- Y4P3Bi in Pm-3m: N12-SX calculated band gap E_g 0.00 eV
- MnSn4Te5 in I4, (110)-oriented surface, 6.9 Å film: HSE12s (remark: not the ground state) calculated band gap E_g 1.17 eV
- HfSSe in P21/m, atomically thin sheet, 1 layer: HSE06+D3(BJ) calculated band gap E_g 1.53 eV
- Ag3I2ClBr6 in C2/m: hybrid DFT (HSE06) calculated band gap E_g 1.39 eV
- Sc4AgZn2Al in R-3m: DFT-LDA calculated band gap E_g 0.00 eV
- Nb5Se4 in I4/m, (110) surface, 13.9 Å film: hybrid DFT (HSE06) calculated band gap E_g 0.00 eV; vs measured: bulk Nb5Se4 (I4/m): band gap = 0 eV (a metal, no gap)
- CdZn3S3Se in Cm, (010)-oriented surface, 9.8 Å film: hybrid DFT (HSE06) calculated band gap E_g 3.20 eV
- Ta2Se3 in P21/m: SOGGA calculated band gap E_g 0.00 eV
- MgCdSSe in Pmc21: HISS calculated band gap E_g 3.29 eV
- Zr4CoAg in P4/mcc, (101)-oriented surface, 8.3 Å film: GAM calculated band gap E_g 0.00 eV
- Sc2Te3 in R-3c, (0001)-oriented surface, 13.2 Å film: DFT (r2SCAN) calculated band gap E_g 0.77 eV
- Li2PbGeSe4 in I-42m: GW (G0W0 from r²SCAN) calculated band gap E_g 2.16 eV